First-principles data

Within PBE+D3(BJ), S-site Sb (next to 3 Nb) in SnNbS2Se2 (No. 156) (1 out of 8) is found to have an a of 3.589 Å, a lattice constant c of 11.77 Å, an average bond length at the dopant site (3 nearest neighbors) of 2.848 Å and a volume change per atom of 0.888 %.
AgSe (No. 216) was studied in PBE, where its a equals 5.965 Å.
TaTi3Si8 (No. 8) was studied in PBEsol, where its a equals 7.036 Å, its lattice parameter b equals 7.157 Å and its lattice constant c equals 6.945 Å.
Within LDA, Al-site Ge in cesium aluminate (No. 227) (1 out of 8) is found to have an a of 8.113 Å, an average bond length at the dopant site (4 nearest neighbors) of 1.834 Å and a volume change per atom of 2.544 %.
In the lab, Ga5Pd (I4/mcm) shows a = 6.435, c = 9.987 Å (powder XRD). Ga5Pd (No. 140) was studied in PBEsol, where its a equals 6.398 Å and its lattice constant c equals 9.947 Å.
Within PBEsol, Sn5Ge2Si5 (No. 25) is found to have an a of 4.169 Å, a lattice parameter b of 4.202 Å and a lattice constant c of 17.85 Å.
Pb substituting for In (site 5 of 5) in In5As3Sb2 (R3m) (20% Pb) was studied in PBEsol, where its a equals 4.520 Å, its lattice constant c equals 54.37 Å, its average bond length at the dopant site (4 nearest neighbors) equals 2.760 Å and its volume change per atom equals 4.198 %.
Cu-site Ni in SnCuLi2 (No. 216) (12.5% Ni substitution) was studied in r2SCAN, where its a equals 6.236 Å, its average bond length at the dopant site (8 nearest neighbors) equals 2.666 Å and its volume change per atom equals -0.719 %.